{"compound": "Ag5YSr2S6", "space_group": "C2/m, monoclinic", "method": "HSE06 hybrid DFT", "theoretical energy gap [eV]": 2.3}
{"compound": "MoPt2-type Pt2V", "space_group": "Immm, orthorhombic", "measured": "volume = 14.39 Å³/atom (diffraction)", "method": "r2SCAN meta-GGA", "volume [Å3/atom]": 15}
{"compound": "SnAl4O7", "space_group": "Pmn2_1, orthorhombic", "method": "r2SCAN meta-GGA", "volume [Å3/atom]": 14}
{"compound": "Bi3Ba5O", "space_group": "Fmmm, orthorhombic", "system": "temperature: 300", "method": "r2SCAN meta-GGA", "κL along c at 300 K (r2SCAN-BTE) [W m⁻¹ K⁻¹]": 0.52}
{"compound": "CdCu2GeSeS3", "space_group": "Cm, monoclinic", "method": "r2SCAN meta-GGA", "volume [Å3/atom]": 21}
{"compound": "Nb5Ti", "space_group": "C2/m, monoclinic", "system": "(010) surface", "method": "r2SCAN meta-GGA", "work function [eV]": 4.6}
{"compound": "Bi2GeTe4", "space_group": "R-3m, rhombohedral", "method": "r²SCAN with the gap of HSE06, with independent particles", "imaginary part of the film's refractive index at 193 nm": 1.21, "n_film(193 nm)": 1.13}
{"compound": "BaCaMgP2", "space_group": "Cmc21", "method": "r2SCAN meta-GGA", "crystal density [g/cc]": 3.30, "energy above the convex hull of competing phases [meV per atom]": -26, "cohesive energy Ec [eV atom⁻¹]": 3.79}
{"compound": "Sn2Sb2Se5", "space_group": "P-3m1, trigonal", "method": "HSE06 hybrid DFT", "theoretical energy gap [eV]": 0.5}
{"compound": "TiGeO4", "space_group": "I4_1/amd, tetragonal", "method": "HSE06 hybrid DFT", "theoretical Eg^dir [eV]": 4.45}
{"compound": "AlFeMn", "space_group": "P6_3/mmc, hexagonal", "system": "(11-20) surface", "method": "r2SCAN meta-GGA", "remark": "perhaps lowered by a distortion", "surface formation energy [J/m2]": 1.9}
{"compound": "ScBaO3", "space_group": "Pm-3m, cubic", "method": "r2SCAN meta-GGA", "E_f [eV atom⁻¹]": -3.0}
{"compound": "tetragonal perovskite VPbO3", "system": "temperature: 300", "method": "Boltzmann equation in PET-OMat, on a structure that the potential relaxed and DFT didn't", "mean relative phonon linewidth at 300 K (BTE, machine-learning potential) [%]": 2.59, "relative coherence contribution to the lattice thermal conductivity at 300 K (BTE, machine-learned potential) [%]": 3.22, "relative contribution of four-phonon processes to the scattering of heat-carrying modes at 300 K, from the Boltzmann transport equation with a machine-learned potential [%]": 11.4, "cutoff MFP giving half of the total lattice thermal conductivity at 300 K by the BTE with a machine-learned force field [nm]": 41.4}
{"compound": "MnMgTe2", "space_group": "P-4m2, tetragonal", "method": "r²SCAN+rVV10", "magnetization M [μB per atom]": 0.0}
{"compound": "Bi2Ba5O2", "space_group": "P4/mmm, tetragonal", "method": "r2SCAN meta-GGA", "total (electronic + ionic) dielectric constant": 41}
{"compound": "V2In2O7", "space_group": "Pnma, orthorhombic", "method": "r²SCAN+U+rVV10", "modulus of rigidity [GPa]": 82, "tensile modulus [GPa]": 220}